{"formula": "HfCo₂", "sg": "P6₃/mmc, #194", "experimental value": "HfCo2 (Fd-3m): volume = 13.68 Å³/atom (diffraction)", "xc": "r2SCAN meta-GGA", "volume [Å³ per atom]": 13.6}
{"formula": "TiGe3N5", "sg": "R-3m", "xc": "r2SCAN meta-GGA", "density [g/cm³]": 5.20, "energy above competing phases [meV/atom]": 108, "cohesive energy [eV/atom]": 4.93}
{"formula": "CoGaGe", "sg": "P4/nmm, #129", "xc": "r2SCAN meta-GGA", "density [g/cm³]": 7.85, "cohesive energy [eV/atom]": 3.95, "states at Fermi level [per eV per atom]": 0.297}
{"formula": "V2Mo2CoSi2", "sg": "Cmmm", "xc": "the learned potential PET-OMATPES, at its own relaxed structure and not DFT's", "volume in a learned potential, at its own relaxed structure [Å³ per atom]": 12.76, "formation energy in a learned potential, at its own relaxed structures [eV per atom]": -0.396, "energy above rivals in a learned potential, at its own relaxed structures [meV per atom]": 97}
{"formula": "WSi₃", "sg": "Pmma, #51", "xc": "r2SCAN meta-GGA", "volume [Å³ per atom]": 15.6}
{"formula": "Cu₅InO₄", "sg": "Pbcn, #60", "xc": "r2SCAN meta-GGA", "net moment [μB per atom]": 0.00}
{"formula": "MnNi₆Be₃Si₂", "sg": "P4/mmm, #123", "xc": "r2SCAN meta-GGA", "density [g/cm³]": 6.77, "energy above competing phases [meV/atom]": 106, "cohesive energy [eV/atom]": 4.72, "states at Fermi level [per eV per atom]": 0.39}
{"formula": "Ti₇Ge", "sg": "P6̄m2, #187", "xc": "r2SCAN meta-GGA", "net moment [μB per atom]": 0.02}